rVV10 run on diopside (CaMgSi2O6) (C2/c) finished: polycrystalline shear modulus G = 68.3 GPa, E (polycrystalline average) = 170 GPa, ν_iso = 0.245, C11 = 207 GPa, C12 = 73.9 GPa, C13 = 58.3 GPa; vs experiment: shear modulus 72.7 GPa (Brillouin scattering), Young's modulus 170 GPa (diopside, sintered bioceramic), Poisson's ratio 0.26 (diopside, isotropic mean value for mineral)
BEEF-vdW run on Tb3Fe5O12 (Ia-3d) (remark: 4f moments left out) finished: spin moment of iron = 3.65 Bohr magnetons
r2SCAN-L run on CsCl-type CsI (Pm-3m) (remark: without LO-TO splitting) finished: top zone-centre optical mode = 58 cm⁻¹; vs experiment: highest zone-centre phonon 63.71 cm⁻¹ (measured phonon dispersion)
LAK run on sapphire (aluminium oxide) finished: computed lowest direct bandgap = 7.40 eV; vs experiment: band gap 8.7 eV (hR10, ceramic, >99% purity)
LAK run on tetragonal caesium superoxide finished: average volume per atom = 23.4 Å3/atom; vs experiment: volume 24.55 Å³/atom (diffraction)
GGA-PBE run on GGG garnet finished: enthalpy of formation = -2.48 eV per atom
BEEF-vdW run on filled skutterudite LaRu₄P₁₂ finished: enthalpy of formation = -0.65 eV per atom
vdW-DF2 run on PtHg (P4/mmm) finished: average volume per atom = 20.6 Å3/atom; vs experiment: volume 16.88 Å³/atom (diffraction)
LAK run on NaInTe₂ (#140) finished: lattice parameter a = 8.581 Å, length of lattice vector c = 7.398 Å; vs experiment: a = 8.33, c = 7.27 Å
HSE run on orpiment (diarsenic trisulfide) (remark: it relaxed far from the starting structure) finished: lattice parameter a = 4.687 Å, cell length b = 11.069 Å, length of lattice vector c = 12.070 Å, unit-cell angle β = 112.59 °; vs experiment: a = 4.22, b = 9.57, c = 11.46 Å (monoclinic layered orpiment, powder XRD, on the paper's own axes)
HSEsol run on zircon-type thulium orthophosphate (remark: 4f levels left out) finished: computed band gap = 8.20 eV
GGA-PBE run on B2 caesium chloride finished: average volume per atom = 37.2 Å3/atom; vs experiment: volume 35.04 Å³/atom (diffraction)